Calculated properties

Calculations on the erbium niobium oxide ErNbO4 (space group I-4m2) ((001) in-plane biaxial strain of +4.5%) with DFT (PBEsol) yield a lattice strain Δd/d0 of the (001) planes of -4.802 %.

With MACE-MPA-0 (machine-learned potential), we obtain for the thallium platinum nickel hydride Tl4PtNiH4 (space group P4/mmm) a formation energy from the elements of 0.12 eV per atom.

With DFT (PBEsol), we obtain for a two-dimensional structure of vanadium selenide VSe2 (in the NbSe2 lattice) (remark: doubtful) a DOS within ~0.2 eV of EF of 0.523 states/eV per atom and a degree of spin polarisation around EF of 27.74 %.

Calculations on GeSc2SeTe3 (space group Imm2) with DFT (PBEsol) yield a volume of 26.7 Å3/atom.

With r2SCAN meta-GGA, we obtain for Ge2VSbTe5 (space group P3m1) (-1.6% biaxial strain in the (0001) plane) a magnetization M of 0.24 μ_B/atom.

Calculations on the Pd-Cu-Sn compound Pd2CuSn (space group P-6m2) with DFT (PBE) yield a formation energy from the elements of -0.08 eV per atom.

With DFT (PBE), we obtain for delafossite CuScO2 (space group R-3m) a density of 4.480 g cm⁻³, a nearest-neighbor distance averaged over all atoms of 1.912 Å, a lattice parameter along the a axis of 3.244 Å, a c lattice constant of 17.14 Å and a mean distance d_avg of the 6 nearest atoms from the Sc site of 2.132 Å. In experiments on it, a = 3.216, c = 17.089 Å (diffraction).

With PET-OMat-S (machine-learned potential), we obtain for the tantalum niobium oxide TaNbO5 (space group C2/m) (+2% axial strain in the [010] direction) a volume of 14.5 Å3/atom.

With r2SCAN meta-GGA, we obtain for Ge2BiSbTe5 (space group P1) (P1 ordering, 56% unlike pairs) a volume of 33.0 Å3/atom.

With PBE+D3(BJ), we obtain for GeMoP2F4 (space group Amm2) (remark: doubtful) a hole eff. mass (directional harmonic avg.) of 2.353 m_0.

Calculations on the Ni-Ag-Cu-In compound Ni4AgCuIn2 (space group Pm) with DFT (PBEsol) yield a DOS within ~0.2 eV of EF of 0.522 states/eV per atom.

With GLLB-SC, we obtain for TiSi3O8 (space group C2/m) a computed smallest direct gap of 3.890 eV.

With DFT-LDA, we obtain for the niobium arsenide NbAs (space group I41md) (in the NbP lattice) a nearest-neighbor distance averaged over all atoms of 2.509 Å and a mean distance d_avg of the 6 nearest atoms from the As site of 2.510 Å.

Calculations on Nb3VO8 (space group Cmmm) (-1% uniaxial strain along [010]) with DFT (PBEsol) (remark: not the ground state; doubtful: the result may have an error that comes from the set-up or the analysis) yield a maximum local spin moment of 1.439 Bohr magnetons.

With r2SCAN meta-GGA, we obtain for In3PAsSb (space group Cm) ((001) in-plane biaxial strain of -3.6%) (remark: doubtful: so small a gap may close between the k-points) a computed band gap of 0.07 eV.

Calculations on the potassium sodium copper oxide KNa2CuO2 (space group I4mm) with HSE06 hybrid DFT yield a computed band gap of 3.27 eV.